Calculated properties

At the DFT-PBE level, SnSe (space group Fm$\bar{3}$m) (at the lattice parameters of PbSe) shows a G$_{H}$ of 25.05 GPa, a Hill-averaged Young's modulus of 60.49 GPa, a C$_{11}$ of 85.73 GPa, a C$_{12}$ of 8.83 GPa, a C$_{44}$ of 18.67 GPa and a polycrystalline Poisson's ratio ν (Hill average) of 0.207. As measured, unstrained SnSe (α, Pnma) has a shear modulus of 16 GPa, a Young's modulus of 39 GPa and a Poisson's ratio of 0.22.

According to GLLB-SC, B$_{3}$SbAs$_{2}$ (space group Imm2) has an effective mass of electrons of 0.29 m0.

At the MACE-MPA-0+D3(BJ) (machine-learned potential) level, berlinite AlPO4 (space group P3221) (at 15 GPa) shows an average volume per atom of 10.0 Å³/atom. When AlPO4 (P3221) at ambient pressure is measured, the volume is 12.88 Å³/atom (298 K, diffraction).

At the PET-OMat-S (machine-learned potential) level, a sheet of WMoSe4 (+2.4% uniaxial strain along a shortest lattice vector, other dimensions held) shows a strain energy of 5.500 meV/atom and a uniaxial stress (tension positive) of 2.250 N/m.

At the SCAN level, Hf$_{3}$Ti$_{4}$N$_{7}$ (space group R$\bar{3}$m) (at a pressure of 16 GPa) shows an electronic DOS in a window of about ±0.4 eV centered on the Fermi energy of 0.340 states/eV per atom.

At the CHGNet 0.3.0 (machine-learned potential) level, gamma-Ca$_{2}$SiO$_{4}$ (-3% (001) biaxial strain) shows an average volume per atom of 13.6 Å³/atom. In the lab, unstrained Ca2SiO4 (Pnma) shows a volume of 13.81 Å³/atom (diffraction).

At the GLLB-SC level, BaCa$_{2}$F$_{6}$ (space group P$\bar{3}$m1) (remark: doubtful) shows a hole effective mass (harmonic mean over directions) of 2.825 m0.

At the rev-vdW-DF2 level, B2 HfOs (+2% equibiaxial strain in (111), other strain components zero) shows an electronic DOS in a window of about ±0.2 eV centered on the Fermi energy of 0.136 states/eV per atom, a strain energy of 21.91 meV/atom and an average of the two in-plane principal stresses (tension taken as positive) of 9.902 GPa.

According to DFT-PBEsol, a sheet of ZrTiTe4 has a lattice parameter along the a axis of 3.753 Å, a unit cell dimension b of 6.564 Å, a nearest-neighbor distance averaged over all atoms of 2.783 Å, a vertical height h between the lowest and highest atoms of 3.616 Å, a minimum first-shell distance around Te of 2.766 Å and a largest Te–ligand distance in the first coordination shell of 2.859 Å.

At the PET-OMAD-S (machine-learned potential) level, Mo$_{2}$N (space group I4$_{1}$/amd) (-3% (001) biaxial strain) shows an average volume per atom of 11.4 Å³/atom. In the lab, unstrained Mo2N (I41/amd) shows a volume of 11.76 Å³/atom (diffraction).

At the r2SCAN+D4 level, Hg$_{4}$S$_{3}$Te (space group I$\bar{4}$2m) (chemically ordered, Fmm2) (remark: doubtful: it includes the strain energy of another functional's geometry) shows a ΔE relative to the P$\bar{4}$m2 configuration of -1.967 meV/atom.

At the DFT-PBEsol level, SnHfO$_{4}$ (space group P$\bar{4}$2$_{1}$m) (ε_[110] = +1.5%, uniaxial) shows an effective mass of electrons of 0.38 m0.